DFT results

compound & space group & system & functional & result & expt. \\
\hline
CsKSrWO5 & P4/nmm & - & r2SCAN & magnetic moment 0.0 μB per atom & - \\
YPd$_{5}$Au$_{2}$ & P4/mmm & - & r2SCAN & theoretical band gap 0.0 eV & - \\
NaLaAlF$_{7}$ & P2$_{1}$ & - & r2SCANh & formation energy -4.0 eV per atom & - \\
SnSi2Br4 & P-3m1 & - & r2SCAN+rVV10 & formation energy -0.6 eV per atom & - \\
Rb$_{3}$Mn$_{2}$Ge$_{2}$O$_{8}$ & P1 & - & PBE & largest atomic moment 3.56 μB; magnetisation 0.00 T; lead of parallel spins over the best other order -2 meV per magnetic atom & - \\
CeOF$_{2}$ & Pna2$_{1}$ & - & r2SCAN & bulk modulus 90 GPa & - \\
Ti$_{3}$Pt$_{3}$Al$_{2}$ & R$\bar{3}$m & - & r2SCAN & volume 16 Å³ per atom & - \\
UCo$_{3}$NiB & P6/mmm & - & r2SCAN & formation energy -0.2 eV per atom & - \\
molybdenum(III) oxide & Ia$\bar{3}$ & - & r2SCAN+U & volume 12 Å³ per atom & - \\
Zr$_{6}$HgCd & P4/mmm & - & r2SCAN+rVV10 & theoretical band gap 0.0 eV & - \\
Sr$_{3}$Ga$_{2}$O$_{5}$Cl$_{2}$ & I4/mmm & - & HSE06 & theoretical least direct gap 4.32 eV & - \\
RbInSn2Br6 & Pmc21 & - & HSE06 & theoretical least direct gap 2.04 eV & - \\
TlTcO3 & Fd-3m & - & PBEsol & density 8.48 g/cm³; states at Fermi level 0.64 per eV per atom & - \\
copper ferrite & P1 & - & r2SCAN & formation energy -1.3 eV per atom & CuFe2O4 (phase not stated): formation enthalpy -230.69 kcal/mol (single crystal, 298 K) \\
NaPS3 & Cc & - & r2SCAN & volume 24 Å³ per atom & - \\
Cs3W2F9 & R3m & - & r2SCAN+U & magnetisation 0.00 T; lead of parallel spins over the best other order -274 meV per magnetic atom & - \\
nickel oxide & R3m & - & r2SCAN+U & volume 9 Å³ per atom & NiO (Fm-3m): volume 9.08 Å³/atom (diffraction) \\
KCuGaF6 & P4mm & bands: r2scan & r2SCAN & width of the frontier d band 2.19 eV; strongest hopping in the frontier d bands 0.268 eV; dimensions in which the strong hoppings join the ions 2; spread of the frontier d orbitals' levels 0.50 eV & - \\
lithium tetraiodoindate & R3 & - & PBE & magnetic moment 0.0 μB per atom & - \\
aluminum oxychloride & Pmmn & - & HSE06 & theoretical least direct gap 7.55 eV & - \\
SrI2 & R-3 & - & r2SCAN+rVV10 & volume 70 Å³ per atom & SrI2 (Pbca): volume 41.18 Å³/atom (diffraction) \\
CoIr & P4/mmm & - & r2SCAN & volume 13 Å³ per atom & - \\
barium thorate & R$\bar{3}$c & - & DD-r2SCANH with spin-orbit coupling & excess of the least direct gap over the band gap by DD-r2SCANH 0.00 eV & - \\
Li$_{2}$WCl$_{6}$ & C2/m & - & r2SCAN+rVV10 & formation energy -1.4 eV per atom & - \\
CsCuThSe$_{3}$ & P2$_{1}$/m & - & r2SCAN & density 5.67 g/cm³; cohesive energy 4.55 eV/atom & - \\
Cs2LiAlP2 & P-4m2 & - & HSE06 & theoretical least direct gap 1.53 eV & - \\
RbNaMoO$_{4}$ & Cc & - & r2SCANh & magnetic moment 0.0 μB per atom & - \\
cerium scandate & Pnma & - & PBE & volume 13 Å³ per atom & - \\
URhPtAlSi & P4/nmm & - & r2SCAN & volume 18 Å³ per atom & - \\
β-silver aluminate & - & - & r2SCAN+rVV10 & formation energy -2.1 eV per atom & - \\
SrCaGe & Pnma & - & r2SCAN & density 3.63 g/cm³; energy above competing phases -42 meV/atom; cohesive energy 3.31 eV/atom & - \\
Cr2TaO6 & P42/mnm & - & PBE & volume 11 Å³ per atom & - \\